Computed values

Ag2AlInTe4 (I-4), +0.8% biaxial strain in the (001) plane | r²SCAN | theoretical min. direct gap: 1.038 eV
α-lithium antimonide | LDA | theoretical min. direct gap: 1.977 eV; vs experimental value: Li3Sb (Fm-3m): smallest direct gap = 3.1 eV (film, optical)